Compound & Symmetry & System & Theory & Remark & Result & experiment \\
\hline
In$_{4}$Ag & No. 139 & - & DFT-PBE & - & D(E) averaged from about 0.2 eV below to about 0.2 eV above E$_{F}$ 0.396 states/eV per atom; shear modulus (VRH average) 3.84 GPa; Hill-averaged Young's modulus 11.14 GPa; elastic stiffness coefficient c$_{11}$ 47.28 GPa; elastic stiffness coefficient c$_{12}$ 29.31 GPa; elastic stiffness coefficient c$_{13}$ 37.89 GPa & - \\
PbRh$_{6}$Ge & No. 187 & - & optB88-vdW & - & D(E) averaged from about 0.2 eV below to about 0.2 eV above E$_{F}$ 0.858 states/eV per atom & - \\
SnCs$_{2}$F$_{6}$ & No. 225 & - & PET-MAD-S 1.6 (machine-learned potential) & - & aggregate compressional wave velocity V$_{P}$ 3.138 km/s; polycrystalline transverse sound velocity 2.068 km/s; Debye temperature (elastic) 243.2 K & - \\
GeNb$_{2}$O$_{6}$ & No. 146 & - & DFT-PBEsol & - & theoretical electronic band gap 1.96 eV & - \\
Co$_{4}$MgS$_{6}$ & No. 148 & - & DFT-PBEsol & - & heat of formation -0.57 eV/atom & - \\
Sb$_{4}$N$_{3}$F$_{3}$ & No. 12 & at 6 GPa & DFT-PBEsol & - & atomic volume 13.9 Å³/atom & - \\
AlInP$_{2}$ & No. 156 & -0.5% biaxial strain in the (0001) plane & DFT-PBEsol & - & theoretical smallest direct gap 1.226 eV & Al0.5In0.5P (alloy, F-43m): smallest direct gap 2.69 eV (film, 5 K) \\
ZnPdTi$_{2}$ & No. 123 & -1% biaxial strain in the (001) plane & PET-OMAD-S (machine-learned potential) & doubtful: it relaxed to a cell whose proportions differ from the given one's by over 8% & atomic volume 15.1 Å³/atom & - \\
MoTiN$_{2}$ & No. 164 & - & PET-OMat-S (machine-learned potential) & - & atomic volume 9.9 Å³/atom & - \\
MnSb$_{2}$FeO$_{6}$ & No. 15 & - & PBE+U & - & atomic volume 13.0 Å³/atom & - \\
ZnHgS$_{2}$ & No. 166 & - & DFT (LDA) & - & atomic volume 17.6 Å³/atom & - \\
In2GaP2As & P3m1 & - & DFT-PBEsol & doubtful: the gap is so narrow that the bands may be crossed or inverted & theoretical electronic band gap 0.05 eV & - \\
AlYLa$_{2}$O$_{6}$ & No. 123 & - & DFT-PBEsol & - & heat of formation -3.19 eV/atom & - \\
Zn$_{3}$CdO$_{4}$ & No. 38 & - & DFT-PBEsol & - & shear modulus (VRH average) 26.66 GPa; Hill-averaged Young's modulus 74.41 GPa; isotropic Poisson ratio (VRH) 0.396; aggregate compressional wave velocity V$_{P}$ 5.182 km/s; polycrystalline transverse sound velocity 2.154 km/s & - \\
NiCoGeSi & No. 4 & -1.5% biaxial strain in the (010) plane & DFT-PBE & - & D(E) averaged from about 0.2 eV below to about 0.2 eV above E$_{F}$ 0.475 states/eV per atom; strain energy per atom 4.280 meV per atom; mean in-plane stress σ$_{∥}$ (positive = tensile) -3.849 GPa & - \\
GaCoCr$_{2}$ & No. 225 & at 3 GPa & SevenNet-l3i5 (machine-learned potential) & - & atomic volume 12.2 Å³/atom & - \\
NiPtSTe & No. 160 & - & vdW-DF-cx & doubtful: it includes the strain energy of another functional's geometry & heat of formation -0.09 eV/atom & - \\
Ga5AlSb6 & Cm & - & PET-OMat-S+D3(BJ) (machine-learned potential) & - & B$_{0}$ 49 GPa & - \\
Fe5Co4Ni & R-3m & +1.5% biaxial strain in the (0001) plane & DFT-PBEsol & - & atomic volume 11.2 Å³/atom & - \\
NbRuN$_{2}$ & No. 123 & at 3 GPa & DFT-PBE & - & frequency of the lowest Γ-point optical mode (negative values denote imaginary frequencies) -246.6 cm⁻¹ & - \\
SnSi$_{9}$ & No. 160 & on the lattice of GeSi9 & DFT-PBE & - & D(E) averaged from about 0.2 eV below to about 0.2 eV above E$_{F}$ 0.081 states/eV per atom & - \\
monoclinic Na$_{2}$CO$_{3}$ & - & +3% biaxial strain in the (001) plane, other dimensions held & DFT-PBEsol & - & electron band mass 0.61 m₀ & - \\
AlCu$_{9}$PtIr & No. 44 & - & DFT-PBEsol & - & D(E) averaged from about 0.4 eV below to about 0.4 eV above E$_{F}$ 0.384 states/eV per atom & - \\
Ti$_{2}$VHfO$_{8}$ & No. 65 & - & TPSS & doubtful: it includes the strain energy of another functional's geometry & heat of formation -2.95 eV/atom & - \\